Calculations on C<sub>30</sub>H<sub>16</sub>CuN<sub>6</sub>O<sub>2</sub> (space group P-1) with r2SCAN+rVV10 yield an average volume per atom of 10.1 Å³/atom.
With DFT (r2SCAN), we obtain for Cr2RhIr (space group I4/mmm) an average volume per atom of 13.6 Å³/atom.
With DFT (r2SCAN), we obtain for YZnAl2 (space group Cmcm) an average volume per atom of 19.1 Å³/atom.
Calculations on EuAl<sub>2</sub>Se<sub>2</sub>S<sub>2</sub> (space group Cccm) with r2SCAN+rVV10 yield an average volume per atom of 24.3 Å³/atom.
With DFT (r2SCAN), we obtain for La<sub>4</sub>Mg<sub>3</sub>Co<sub>2</sub> (space group P2/m) an average volume per atom of 27.4 Å³/atom.
With r2SCAN+rVV10, we obtain for Tl<sub>2</sub>(SeH)Cl (space group P2<sub>1</sub>/m) an average volume per atom of 25.8 Å³/atom.
Calculations on Ba2ThPoO6 (space group R-3) with DFT (r2SCAN) yield an average volume per atom of 17.7 Å³/atom.
With DFT (r2SCAN), we obtain for ScIr<sub>5</sub>P (space group P4/mmm) an average volume per atom of 14.8 Å³/atom.
With DFT (r2SCAN), we obtain for Mn<sub>2</sub>Pt<sub>5</sub>Cu (space group I4/mmm) an average volume per atom of 14.6 Å³/atom.
With DFT (r2SCAN), we obtain for MgPt7Sb2 (space group I4/mmm) an average volume per atom of 17.7 Å³/atom.
With DFT (r2SCAN), we obtain for K<sub>2</sub>W(O<sub>2</sub>)<sub>4</sub> (space group R-3c) an average volume per atom of 14.9 Å³/atom. In the lab, it shows a volume of 14.92 Å³/atom (diffraction).
Calculations on Y<sub>2</sub>Ag<sub>3</sub>Zn (space group Pmm2) with DFT (r2SCAN) yield an average volume per atom of 21.5 Å³/atom.
With DFT (r2SCAN), we obtain for Hf<sub>6</sub>RhBi<sub>2</sub> (space group P-62m) an average volume per atom of 21.8 Å³/atom.
With DFT (r2SCAN), we obtain for V2Rh2Au (space group P4/mbm) an average volume per atom of 14.7 Å³/atom.
Calculations on SrLaPt<sub>2</sub>P<sub>2</sub> (space group P-3m1) with DFT (r2SCAN) yield an average volume per atom of 21.6 Å³/atom.
Calculations on MgAgAl<sub>2</sub> (space group Cmcm) with DFT (r2SCAN) yield an average volume per atom of 18.2 Å³/atom.
Calculations on Y<sub>2</sub>IrPd (space group Fm-3m) with DFT (r2SCAN) yield an average volume per atom of 20.6 Å³/atom.
Calculations on TiV3 (space group P4/nmm) with DFT (r2SCAN) yield an average volume per atom of 14.7 Å³/atom.
With DFT (r2SCAN), we obtain for Mn₂AuN (space group #11) an average volume per atom of 13.0 Å³/atom.
Calculations on Y<sub>2</sub>NiGeO<sub>6</sub> (space group P2<sub>1</sub>/c) with r2SCAN+U yield an average volume per atom of 10.9 Å³/atom.
Calculations on Ba2MgIn2 (space group C2/m) with DFT (r2SCAN) yield an average volume per atom of 36.6 Å³/atom.
Calculations on Rb<sub>2</sub>Cu<sub>3</sub>RhF<sub>12</sub> (space group R-3m) with DFT (r2SCAN) yield an average volume per atom of 15.1 Å³/atom.
With DFT (r2SCAN), we obtain for KZnBr<sub>3</sub>·2H<sub>2</sub>O (space group P2<sub>1</sub>/c) an average volume per atom of 18.6 Å³/atom.
With r2SCAN+U+rVV10, we obtain for C<sub>2</sub>H<sub>7</sub>CoO<sub>8</sub>P (space group P2<sub>1</sub>/c) an average volume per atom of 8.3 Å³/atom. Measurements on C2H7CoO8P (P21/c) find a volume of 8.55 Å³/atom (130 K, diffraction).